DFT results

Within PBEsol, MgZnTe2 (space group P3m1) is found to have a volume of 30.5 Å³/atom. Within PET-OMAD-S (machine-learned potential), Sn3GeSi2N8 (space group C2) is found to have a volume of 12.4 Å³/atom. Within LDA, GeF2 (space group P212121) is found to have a volume of 14.1 Å³/atom. When it is measured, the volume is 16.73 Å³/atom (diffraction). Si2GeO6 (space group C222) (at 20 GPa) was studied in PET-OMAD-S (machine-learned potential), where its volume equals 9.8 Å³/atom. AlInPSb (space group Pmm2) (biaxially strained by -1.5% in the (010) plane) was studied in r2SCAN, where its volume equals 26.7 Å³/atom. Au (space group Fm-3m) was studied in LDA, where its volume equals 16.5 Å³/atom. Measurements on it find a volume of 16.96 Å³/atom (diffraction). Within MACE-MPA-0 (machine-learned potential), SnGe2N4 (space group P21/m) (biaxially strained by -1.5% in the (100) plane) is found to have a volume of 13.9 Å³/atom. AlB5P6 (space group Amm2) was studied in vdW-DF (remark: doubtful: it relaxed to a cell whose proportions differ from the given one's by over 8%), where its volume equals 18.8 Å³/atom. Within SevenNet-0 (machine-learned potential), NbZr2Hf2N5 (space group R3m) (biaxially strained by -3% in the (0001) plane) is found to have a volume of 11.6 Å³/atom. Within PBE, Hf2PbBaO6 (space group Pmm2) (uniaxial [001] strain of +2.4%) is found to have a volume of 14.9 Å³/atom. Within PBE, Tb2Ni3Sn9 (space group Cmcm) is found to have a volume of 22.6 Å³/atom. CoMnTe2S2 (space group Pm) (biaxially strained by +3.6% in the (001) plane) was studied in PET-OMat-S (machine-learned potential), where its volume equals 18.9 Å³/atom. ZnSn4S5 (space group I4/mmm) was studied in rev-vdW-DF2, where its volume equals 23.9 Å³/atom. Within PW91, InTe (space group Pnnm) (remark: doubtful: it relaxed to a cell whose proportions differ from the given one's by over 8%) is found to have a volume of 33.6 Å³/atom. In experiments on InTe (Fm-3m), the volume is 29.22 Å³/atom (diffraction). LaCrO3 (space group R-3c) was studied in PBE, where its volume equals 11.9 Å³/atom. In the lab, LaCrO3 (R-3c) shows a volume of 11.79 Å³/atom (diffraction). SnGeF8 (space group C2/m) was studied in MACE-MPA-0+D3(BJ) (machine-learned potential), where its volume equals 13.8 Å³/atom. Pt6Si2Ge (space group P-6) was studied in MACE-MPA-0 (machine-learned potential), where its volume equals 15.1 Å³/atom. Within r2SCAN+D3(BJ), vacancy-ordered double perovskite SnCs2Cl6 (uniaxial [001] strain of +2.4%) is found to have a volume of 30.8 Å³/atom. In the lab, unstrained SnCs2Cl6 (Fm-3m) shows a volume of 30.78 Å³/atom (diffraction). AgAu2Co (space group C2/m) was studied in PET-OMat-S (machine-learned potential), where its volume equals 16.4 Å³/atom. Within PET-OMat-S (machine-learned potential), cubic Heusler Mn3Ge (space group Fm-3m) is found to have a volume of 11.8 Å³/atom. TmFe2Ni (space group P63/mmc) was studied in PBE, where its volume equals 14.7 Å³/atom. AlIn2P2As (space group I-4m2) was studied in PBEsol, where its volume equals 24.4 Å³/atom. Within rev-vdW-DF2, AsAl3B2N6 (space group P3m1) (at 1.5 gigapascals) is found to have a volume of 9.4 Å³/atom. Nb2TaCN2 (space group Immm) (uniaxial [010] strain of +1.5%) was studied in PET-OMAD-S (machine-learned potential), where its volume equals 10.8 Å³/atom. Within PBEsol, SnZrSrBaO6 (space group F-43m) is found to have a volume of 14.0 Å³/atom. Within MACE-MPA-0 (machine-learned potential), NiPd (space group P-3m1) (biaxially strained by -3% in the (0001) plane) is found to have a volume of 12.9 Å³/atom. TaNb2Ru9 (space group P-3m1) (-2.4% biaxial strain in the (10-10) plane) was studied in PET-OMat-S (machine-learned potential), where its volume equals 14.4 Å³/atom. Within PBE, GaAl2Sb3 (space group Imm2) (+2% uniaxial strain along [010]) is found to have a volume of 30.5 Å³/atom. Sn2CGe (space group P3m1) was studied in PBE, where its volume equals 22.7 Å³/atom. Within PBE, HfTiSe4 (space group I-4m2) (at 5 GPa) is found to have a volume of 22.4 Å³/atom. BiBa3NaO6 (space group R-3c) (uniaxial [1-100] strain of +2%) was studied in MACE-MPA-0 (machine-learned potential), where its volume equals 18.2 Å³/atom. Within PBE, WV2TiN4 (space group Pmm2) (biaxially strained by +1.6% in the (001) plane) is found to have a volume of 9.6 Å³/atom.